Compound	Symmetry	Case	lab value	Theory	Remark	Result
Mo1 N2 Zn1	P6<sub>3</sub>/mmc, hexagonal	+1% biaxial strain in the (0001) plane	-	DFT (r2SCAN)	-	energy relative to the unstrained cell 3.978 meV/atom; mean in-plane stress, positive in tension 6.521 GPa
Ta2GeP	Pc	-	-	DFT (LDA)	doubtful: it includes the strain energy of another functional's geometry	formation energy -0.5 eV per atom
Al3 Si3 Y2	Pmmm, orthorhombic	-	-	MACE-MPA-0 (machine-learned potential)	-	formation energy -0.3 eV per atom
Au1 Sn1 Sr1 Zn2	I4mm, tetragonal	-	-	DFT (r2SCAN)	-	density of states within about 0.2 eV of the Fermi level 0.334 states/eV per atom; Drude plasma energy (mean over directions) 5.384 eV; Drude plasma energy (in the basal plane) 4.989 eV; Drude plasma energy (along c) 6.098 eV; resistivity times mean free path, ρλ (mean over directions) 15.72 10⁻¹⁶ Ω m²; resistivity times mean free path, ρλ (in the basal plane) 16.62 10⁻¹⁶ Ω m²
Au1 Br2 Cs1	C2/m, monoclinic	-	-	DFT-PBEsol	-	density 3.752 g/cm³; mean distance to the nearest neighbour 2.689 Å; mean distance from Cs to its 6 nearest neighbours 3.617 Å
Ge3 La2 Ni1	Pmm2, orthorhombic	-	-	hybrid DFT (HSE06)	-	volume 22 Å³ per atom
MoP	P-6m2	-	bulk modulus = 213 GPa (WC-type hexagonal, powder, 300 K, high-pressure synchrotron XRD)	DFT-PBEsol	-	bulk modulus 238 GPa
Fe1 Mn1 Ni4 Pt3	Imm2, orthorhombic	-	-	MACE-MPA-0 (machine-learned potential)	-	transverse speed of sound in a polycrystal 2.563 km/s; elastic Debye temperature 362.4 K
Ag3 F1 O4 S1	P-43m, cubic	-	-	DFT-PBEsol	-	elastic constant C44 3.16 GPa; Poisson's ratio (Hill average) 0.477; longitudinal speed of sound in a polycrystal 3.646 km/s; transverse speed of sound in a polycrystal 0.763 km/s; elastic Debye temperature 108.9 K
BaCaMg	I4mm	-	-	r²SCAN+D3(BJ)-ATM	-	formation energy 0.0 eV per atom
Ag3 K2 Rb1 Sb2	R-3m, rhombohedral	-	-	DFT (r2SCAN)	-	lowest optical phonon at the zone centre (negative if imaginary) 50.94 cm⁻¹; mean electronic relative permittivity 7.538; long-wavelength refractive index (mean over directions) 2.745
B8 Lu3 Sc1	P6/mmm, hexagonal	-	-	HISS	-	bulk modulus 194 GPa
BeCd3S4	P-43m	-	-	r²SCAN+D3(BJ)-ATM	-	volume 22 Å³ per atom
Sr2SeF2	I4/mmm	-	-	DFT-PBEsol	-	bulk modulus 55 GPa
In3AlNAs3	Cm	-	-	DFT-PBEsol	-	density 5.583 g/cm³; mean distance to the nearest neighbour 2.351 Å; lattice constant a 13.50 Å; lattice constant b 3.912 Å; lattice constant c 7.008 Å; β of the conventional cell 101.2 °
Ge2 Hf1 O8 Zr1	I-4m2, tetragonal	+1.5% biaxial strain in the (100) plane	-	DFT-PBEsol	-	volume 12 Å³ per atom